Simulation summary

Experimentally, SrTiO3 (cubic perovskite, Pm-3m) has an ionisation energy of 7.5 eV ((001) face, photoelectron spectroscopy). r²SCAN predicts that the (100) face of tetragonal SrTiO3 (8.3 Å film) has an ionisation energy of 6.4 eV.
LDA predicts that the (010) face of SnGe2Te3 (space group Cm) (6.5 Å film) has an electron affinity (EA) of 4.5 eV.
PBEsol gives a neutral Si-on-C antisite (next to 1 Si and 3 Ti) in TiSiC2 (space group R3m) (under -1% of biaxial strain in the (0001) plane (on the ordered crystal's own axes), 64-atom cell) an average outward movement of the atoms coordinating the defect site of 0.356 Å and a max. displacement of host atoms of 0.397 Å.
rev-vdW-DF2 gives the point defect Sn_As in Fe2AsI (space group P4mm) (12.5% Sn) a DOS within ~0.4 eV of E_F of 0.702 states/eV per atom, a spin polarisation in the vicinity of the Fermi level of -7.71 %, a net μ_spin per cell of 36.54 μ_B and a largest atomic spin magnetic moment of 2.304 μ_B.
LDA predicts that the (11-20) face of 3R-AgAlO2 (5.8 Å film) has a calculated E_g^dir of 1.467 eV.
Experiment gives GaN (P63mc) an ionisation energy of 7.5 eV (p-type; sum of electron affinity and band gap). LDA gives the (110) face of cubic GaN (8.0 Å film) an ionisation energy of 6.0 eV.
In experiments on HgS (F-43m), the formation enthalpy is -53.6 kJ/mol (metacinnabar, 298 K). SevenNet-0 (machine-learned potential) predicts that β-HgS has a ΔE_f of -0.1 eV atom⁻¹.
PBEsol gives the Co-Pd compound Co2Pd (space group Immm) a DOS within ~0.4 eV of E_F of 1.056 states/eV per atom, a spin polarisation in the vicinity of the Fermi level of -71.01 % and a largest atomic spin magnetic moment of 1.846 μ_B.
PBE+D2 gives Fe5Co4Ni (space group P4/mmm) a DOS within ~0.4 eV of E_F of 0.841 states/eV per atom, a spin polarisation in the vicinity of the Fermi level of -65.35 % and a largest atomic spin magnetic moment of 2.779 μ_B.
PBE predicts that RbKLa2Mg4O8 (space group I4/mmm) (remark: doubtful: it includes the strain energy of another functional's geometry) has an energy of mixing ΔE_mix (reference states: KLaMg2O4 and RbLaMg2O4, both in space group P4/mmm) of 2.575 meV/atom.
PBE+D3(BJ) gives YInCl2 (yttrium indium chloride) (space group R3m) a ΔE_f of -1.2 eV atom⁻¹.
rev-vdW-DF2 predicts that TaMoSe4 (space group P-6m2) has a DOS within ~0.4 eV of E_F of 0.367 states/eV per atom.